Simulation summary

beta-InSe, start: r²SCAN
functional: GW (G₀W₀@r2SCAN)
theoretical band gap: 1.46 eV
expt.: band gap = 1.34 eV (single crystal, 17 K, optical absorption edge)

cadmium zirconium nitride CdZr6N4 [Cmcm]
functional: r2SCAN+rVV10
elongation of the equilibrium shape: 1.02
flatness of the equilibrium shape: 1.037
share of the equilibrium shape on its main form of face: 38 %
mean surface energy of the equilibrium shape: 1.95 J/m²
formation energy of a 5 nm particle: -1.250 eV per atom
sphericity of the equilibrium shape: 0.91

gaspéite (NiCO3), face: (1 0 0)
functional: a learned potential, on slabs that it relaxed and DFT didn't
mean surface energy of the equilibrium shape, from slabs that a learned potential relaxed and DFT didn't: 0.79 J/m²
share of the equilibrium shape on its main form of face, from slabs that a learned potential relaxed and DFT didn't: 93 %
flatness of the equilibrium shape, from slabs that a learned potential relaxed and DFT didn't: 1.49
elongation of the equilibrium shape, from slabs that a learned potential relaxed and DFT didn't: 1
sphericity of the equilibrium shape, from slabs that a learned potential relaxed and DFT didn't: 0.81
share of the equilibrium shape on {100}, from slabs that a learned potential relaxed and DFT didn't: 6 %

calcium nickel scandium selenide Ca7NiSc16Se32 [C2/m], (22-1) surface
functional: r²SCAN
surface energy: 0.41 J/m²